{"compound": "Al2SbAs", "space_group": "P-4m2", "method": "PBE", "remark": "without LO-TO splitting", "highest zone-center phonon [cm⁻¹]": 348}
{"compound": "LaPt2Ge2", "space_group": "I4/mmm", "system": "at 8 GPa", "method": "revPBE", "density of states within about 0.2 eV of the Fermi level [states/eV per atom]": 0.613}
{"compound": "ordered Cd0.25Hg0.75S", "space_group": "P3m1", "method": "PBE", "volume [Å³ per atom]": 26.8}
{"compound": "ordered W0.5Mo0.5Se3", "space_group": "Pmma", "method": "PET-OMAD-S (machine-learned potential)", "remark": "doubtful: it relaxed to a cell whose proportions differ from the given one's by over 8%", "lowest optical phonon at the zone centre (negative if imaginary) [cm⁻¹]": -75.96}
{"compound": "zinc indium sulfide Zn3In2S6", "space_group": "P3m1", "system": "+3.6% isotropic strain within the (0001) plane", "method": "r2SCAN+D4", "energy relative to the unstrained cell [meV/atom]": 19.16, "mean in-plane stress, positive in tension [GPa]": 3.642}
{"compound": "Fe2Co3Pt3 intermetallic", "space_group": "P4mm", "system": "ε = +1% along [100], all other strain components zero", "method": "PBEsol", "density of states within about 0.2 eV of the Fermi level [states/eV per atom]": 0.836, "spin polarisation near the Fermi level [%]": -38.53, "largest spin moment on one atom [μB]": 2.913, "energy relative to the unstrained cell [meV/atom]": 1.230, "uniaxial stress, positive in tension [GPa]": 3.292}
{"compound": "ruthenium silicide Ru2Si", "space_group": "Pnma", "system": "-1% isotropic strain within the (100) plane", "method": "PBEsol", "density of states within about 0.4 eV of the Fermi level [states/eV per atom]": 0.770, "energy relative to the unstrained cell [meV/atom]": 4.145, "mean in-plane stress, positive in tension [GPa]": -5.164}
{"compound": "HfGeSiSe6", "space_group": "P2", "method": "HSE06@PBE", "theoretical band gap [eV]": 1.48}
{"compound": "zinc blende ZnS", "system": "-1% isotropic strain within the (111) plane", "method": "PBE", "volume [Å³ per atom]": 19.9, "expt.": "unstrained ZnS (F-43m): volume = 19.09 Å³/atom (diffraction)"}
{"compound": "terbium nitride TbN", "space_group": "Fm-3m", "system": "uniaxial strain ε = +0.8% along [111]", "method": "PBEsol", "mean Fermi velocity [10⁵ m/s]": 0.666, "largest spin moment on one atom [μB]": 6.018, "expt.": "unstrained TbN (rock salt, Fm-3m): ordered moment = 7 μB (for Tb)"}
{"compound": "Ge2SiN4", "space_group": "Pm", "method": "LDA", "volume [Å³ per atom]": 11.5}
{"compound": "titanium hafnium niobium oxide TiHf2NbO8", "space_group": "Pmmm", "method": "PET-OMat-S (machine-learned potential)", "volume [Å³ per atom]": 12.1}
{"compound": "ordered GaP0.25As0.5Sb0.25", "space_group": "Pm", "method": "PBEsol", "elastic Debye temperature [K]": 320.0}
{"compound": "Zr2Ag intermetallic", "space_group": "I4/mmm", "method": "WC", "density of states within about 0.2 eV of the Fermi level [states/eV per atom]": 0.657, "mean Fermi velocity [10⁵ m/s]": 4.102}
{"compound": "lead mercury tin telluride Pb2HgSn2Te5", "space_group": "P4mm", "method": "PBEsol", "volume [Å³ per atom]": 30.3}
{"compound": "potassium silver telluride KAgTe", "space_group": "P4/nmm", "method": "PBE", "theoretical band gap [eV]": 0.83}
{"compound": "β-HgS", "space_group": "F-43m", "method": "PBE", "volume [Å³ per atom]": 27.0, "expt.": "volume = 25.05 Å³/atom (diffraction)"}
{"compound": "WSTe", "space_group": "P-6m2", "system": "uniaxial strain ε = +3.6% along [11-20]", "method": "PBE+D3(BJ)", "lattice constant c [Å]": 12.88, "density [g/cm³]": 9.098, "mean distance to the nearest neighbour [Å]": 2.560, "shortest distance from S to its first shell of neighbours [Å]": 2.431, "longest distance from S to its first shell of neighbours [Å]": 2.465, "mean transverse strain [%]": -0.646}
{"compound": "monoclinic Ga2O3", "system": "+1% isotropic strain within the (100) plane", "method": "GFN1-xTB (tight binding)", "energy relative to the unstrained cell [meV/atom]": 0.843, "mean in-plane stress, positive in tension [GPa]": 1.213}
{"compound": "CuAu-ordered In0.5Ga0.5Sb", "method": "PBE0", "theoretical band gap [eV]": 1.26, "expt.": "In0.5Ga0.5Sb (alloy, F-43m): band gap = 0.34 eV"}
{"compound": "Cd6S3Se2Te", "space_group": "Cm", "method": "Stillinger-Weber (force field)", "remark": "without LO-TO splitting", "highest zone-center phonon [cm⁻¹]": 368}
{"compound": "ordered Sn0.5Ge0.25Si0.25O2", "space_group": "Cmm2", "method": "revPBE", "theoretical band gap [eV]": 0.98}
{"compound": "anti-NiAs-type NbN", "system": "+1.6% isotropic strain within the (0001) plane", "method": "r2SCAN", "lowest optical phonon at the zone centre (negative if imaginary) [cm⁻¹]": 160.3}
{"compound": "NiAs-type BaO", "space_group": "P63/mmc", "system": "uniaxial strain ε = -0.8% along [1-100]", "method": "PBEsol", "remark": "doubtful", "electron effective mass [electron masses]": 0.53, "expt.": "unstrained BaO (phase not stated): electron mass = 0.86 m_e (500 to 700 K, polaron, Hall mobility)"}
{"compound": "ordered PtCoSi0.5Sn1.5", "space_group": "Pm", "method": "PBEsol", "density [g/cm³]": 10.90, "mean distance to the nearest neighbour [Å]": 2.490, "lattice constant a [Å]": 5.312, "lattice constant b [Å]": 3.844, "lattice constant c [Å]": 6.658, "β of the conventional cell [°]": 90.02}
{"compound": "tungsten rhenium oxide WReO6", "space_group": "P4/mmm", "method": "PET-MAD-S 1.6 (machine-learned potential)", "bulk modulus [GPa]": 240}
{"compound": "manganese iridium nickel nitride Mn6IrNiN2", "space_group": "Fm-3m", "method": "SevenNet-l3i5 (machine-learned potential)", "formation energy [eV per atom]": -0.16}
{"compound": "ordered Cd0.5Hg0.5S", "space_group": "P-4m2", "system": "uniaxial strain ε = -2% along [110]", "method": "MACE-MPA-0 (machine-learned potential)", "volume [Å³ per atom]": 26.6}
{"compound": "sodium aluminum hafnium oxide NaAlHf2O6", "space_group": "P4/mmm", "method": "MACE-MPA-0 (machine-learned potential)", "remark": "without LO-TO splitting", "highest zone-center phonon [cm⁻¹]": 813}
{"compound": "hafnium oxide HfO2", "space_group": "P42/nmc", "system": "-3.6% isotropic strain within the (001) plane", "method": "PBEsol", "strain normal to the (001) plane [%]": 1.925}
{"compound": "Mo5Ti3CN7", "space_group": "Cm", "system": "+3.6% isotropic strain within the (010) plane", "method": "PBE", "volume [Å³ per atom]": 10.5}
{"compound": "AgCuIn4 intermetallic", "space_group": "I422", "method": "PET-MAD-S 1.6 (machine-learned potential)", "remark": "without LO-TO splitting", "highest zone-center phonon [cm⁻¹]": 174}